DFT results

With DFT (PBE), we obtain for InSbTe3 (Immm) (at 6 GPa) an a of 4.242 angstrom, a b of 6.077 angstrom, a c-axis length of 22.25 angstrom, a density ρ of 7.172 g/cm3, a mean NN distance of 2.995 angstrom and a shortest bond length from Te to its first coordination sphere of 2.956 angstrom. With DFT (PBEsol), we obtain for orthorhombic iron monoboride (Pnma, no. 62) an a of 5.315 angstrom, a b of 2.941 angstrom, a c-axis length of 3.958 angstrom, a density ρ of 7.157 g/cm3, a mean NN distance of 1.955 angstrom and a shortest bond length from Fe to its first coordination sphere of 2.117 angstrom. Experimentally, FeB (Pnma) has a = 5.51, b = 2.95, c = 4.06 Å (powder, room-temperature XRD, on the paper's own axes) and a density of 6.75 g/cm³. With DFT (PBEsol), we obtain for Fe2PBr (R-3m) an a of 3.424 angstrom, a c-axis length of 17.23 angstrom, a density ρ of 6.336 g/cm3 and a mean NN distance of 2.330 angstrom. Calculations on 2H-tungsten telluride (ε_biax = -3% in the (0001) plane) with rev-vdW-DF2 yield an a of 3.443 angstrom, a c-axis length of 14.33 angstrom, a density ρ of 9.909 g/cm3, a mean NN distance of 2.728 angstrom, a shortest bond length from W to its first coordination sphere of 2.728 angstrom and a distance from tungsten to the furthest atom in its first coordination sphere of 2.728 angstrom. Experiment gives unstrained WTe2 (orthorhombic, Pmn21) a density of 9.43 g/cm³ (298 K). With DFT (PBEsol), we obtain for NbNO (I41md) (-1.5% biaxial strain in the (001) plane) an a of 3.845 angstrom, a c-axis length of 10.42 angstrom, a density ρ of 5.302 g/cm3, a mean NN distance of 1.936 angstrom, a shortest bond length from Nb to its first coordination sphere of 1.936 angstrom and a distance from niobium to the furthest atom in its first coordination sphere of 2.035 angstrom. With DFT (PBEsol), we obtain for a freestanding sheet of ReMoSe3S (uniaxial strain of -1.2% parallel to the shortest primitive vector) an a of 6.245 angstrom, a b of 11.18 angstrom, a mean NN distance of 2.455 angstrom, a thickness d from the bottommost to the topmost atom of 3.619 angstrom, a shortest bond length from Se to its first coordination sphere of 2.493 angstrom and a distance from selenium to the furthest atom in its first coordination sphere of 2.578 angstrom. With DFT (PBEsol), we obtain for monoclinic tantalum molybdenum tungsten arsenide TaMo2WAs6 (Cm, no. 8) ([010] axis strained uniaxially by -1.5%) an a of 13.38 angstrom, a b of 3.219 angstrom, a c-axis length of 9.665 angstrom, a density ρ of 9.713 g/cm3, a mean NN distance of 2.525 angstrom and a shortest bond length from W to its first coordination sphere of 2.510 angstrom. With DFT (PBE), we obtain for rock salt tantalum monocarbide (external pressure of 5 GPa) an a of 4.452 angstrom, a density ρ of 14.52 g/cm3, a mean NN distance of 2.226 angstrom, a shortest bond length from C to its first coordination sphere of 2.226 angstrom, a distance from carbon to the furthest atom in its first coordination sphere of 2.226 angstrom and a volume strain ε_V of -1.488 %. Experiment gives TaC (cubic, Fm-3m) at ambient pressure a = 4.455 Å. Experiment gives TaC (fcc, Fm-3m) at ambient pressure a density of 14.5 g/cm³. With DFT (PBE), we obtain for rhombohedral ordered CdS0.5Se0.5 (R-3m, no. 166) (external pressure of 2 GPa) an a of 3.931 angstrom, a c-axis length of 19.30 angstrom, a density ρ of 6.478 g/cm3, a mean NN distance of 2.764 angstrom and a ⟨d_NN⟩ (Cd site, 6-fold coordination) of 2.782 angstrom. With DFT (PBE), we obtain for orthorhombic Fe5Ge2Si (Pbam, no. 55) an a of 4.931 angstrom, a b of 9.680 angstrom and a c-axis length of 3.894 angstrom. Calculations on orthorhombic titanium orthosilicate (Cmmm, no. 65) ([100] axis strained uniaxially by -2.25%) with DFT (PBE) yield an a of 6.154 angstrom, a b of 6.349 angstrom, a c-axis length of 2.833 angstrom, a density ρ of 4.198 g/cm3, a mean NN distance of 1.822 angstrom and a shortest bond length from Ti to its first coordination sphere of 1.919 angstrom. With rev-vdW-DF2, we obtain for trigonal Ge2Ti2Te5 (P-3m1, no. 164) (ε_biax = +0.75% in the (11-20) plane) an a of 3.830 angstrom, a c-axis length of 18.68 angstrom, a density ρ of 6.185 g/cm3, a mean NN distance of 2.824 angstrom, a shortest bond length from Ge to its first coordination sphere of 2.916 angstrom and a distance from germanium to the furthest atom in its first coordination sphere of 2.919 angstrom.